Calculated properties

ScNi2 (space group Fd-3m), +2% uniaxial strain along [001] by r2SCAN+rVV10 → density of states within about 0.2 eV of the Fermi level 0.686 states/eV per atom, energy relative to the unstrained cell 2.301 meV/atom, uniaxial stress, positive in tension 2.810 GPa
Al7Ag5 (space group Amm2) by DFT (PBEsol) → density of states within about 0.4 eV of the Fermi level 0.294 states/eV per atom
FeMnSe2 (space group P-4m2), uniaxially strained by +3% along [001] by r2SCAN+D3(BJ) → mean transverse strain -0.220 %
Si2H2Cl4 (space group P21/c), at 4 GPa by HISS → computed smallest direct gap 6.228 eV
In2SbAl2P5 (space group I-4m2) by MACE-MPA-0 (machine-learned potential) → formation energy -0.25 eV/atom
Sc4CdSb4Se (space group R3m), using the CdAl4Sb4Se cell parameters by DFT (r2SCAN) → mean distance to the nearest neighbour 2.641 Å, mean distance from the Sc site to its 4 nearest neighbours 2.687 Å
InSbSe2 (space group C2/m) by hybrid DFT (HSE06) → computed band gap 0.69 eV
plumbous oxide (space group P63mc) by r2SCAN+rVV10 → computed smallest direct gap 2.208 eV [expt.: PbO (P4/nmm): smallest direct gap 2.84 eV (300 K, optical absorption)]